DFT results

r²SCAN run on Sn₄Pd (P4/nbm) finished: mean atomic volume = 24.1 Å3/atom [lab value: Sn4Pd (Aea2): volume 23.55 Å³/atom (diffraction)]
vdW-DF3-opt1 run on BiF₃ (bismuth trifluoride) (Pnma), (100) face, 16.3 Å slab finished: calculated minimum direct band gap = 4.476 eV
HSE run on CsGaP (Immm), (100) surface, 3.8 Å film (remark: doubtful: it includes the strain energy of another functional's geometry) finished: surface formation energy = 0.46 J/m^2
SevenNet-l3i5 (machine-learned potential) run on CaSrSe₃S (Aem2) finished: enthalpy of formation = -1.32 eV/atom
HSE run on InAu₂AgSb₂ (P4̄m2) finished: near-Fermi-level density of states (DOS, window half-width ≈ 0.4 eV) = 0.303 states/eV per atom
HSE run on Pd4AuIn (C2/m), (010) surface, 3.9 Å film finished: near-Fermi-level density of states (DOS, window half-width ≈ 0.2 eV) = 0.380 states/eV per atom
mBEEF run on Mg2C3 (C2/m), (100) surface, 9.3 Å film finished: surface formation energy = 1.65 J/m^2
r²SCAN run on Cs₂GeF₂BrCl₃ (Fmm2) finished: mean atomic volume = 29.2 Å3/atom
HSE run on hexagonal GaInO₃ (P6₃/mmc), substitutional vanadium impurity at the gallium site, 1 out of 6 finished: calculated max. energy gap near EF = 1.834 eV, calculated energy separation between the highest filled and lowest empty states = 1.548 eV, net spin magnetic moment per cell = 2 Bohr magnetons, largest local magnetic moment (spin contribution) = 1.849 Bohr magnetons [lab value: undoped GaInO3 (β-Ga2O3 type, C2/m): band gap 3.3 eV (approximate)]
WC run on InAuAg₂ (P3m1), (112̄0) face, 4.5 Å slab (remark: doubtful: it includes the strain energy of another functional's geometry) finished: surface formation energy = 1.04 J/m^2
HSE12s run on VCa₂O₄, (010)-oriented film, slab thickness of about 14 Å, indexed in the ordered cell, Ca atoms nearest the surface replaced with Mg finished: ionization potential (IP) = 6.87 eV
vdW-DF-cx run on CuYS₂ (P3m1), (112̄0) face, 3.9 Å slab finished: conduction band minimum below the vacuum level = 2.87 eV